First-principles data

We ran PET-OMAD-S (machine-learned potential) on InGaPAs [P3m1] (-2.4% biaxial strain in the (0001) plane) and found that its volume is 23 Å³ per atom.
We ran vdW-DF on In4AlSb5 [R3m, #160] and found that its volume is 37 Å³ per atom.
When rock-salt GeSe [Fm-3m, #225] is calculated with CHGNet 0.3.0 (machine-learned potential), the volume is 23 Å³ per atom. In experiments on GeSe (Pnma), the volume is 22.91 Å³/atom (diffraction).
We ran DFT-PBE on CsInNb2O7 [P4/mmm, #123] and found that its volume is 16 Å³ per atom.
We ran PET-OMAD-S (machine-learned potential) on chalcopyrite InGaP2 [I-42d] (-1.5% biaxial strain in the (001) plane) and found that its volume is 22 Å³ per atom.
When Ni4In5Ga3 [P-43m, #215] is calculated with DFT (r2SCAN), the volume is 18 Å³ per atom.
When LiSbTi2S6 [R3] is calculated with SevenNet-l3i5 (machine-learned potential), the volume is 20 Å³ per atom.
We ran DFT-PBE on Pd3Co3Sn2 [R-3m, #166] and found that its volume is 15 Å³ per atom.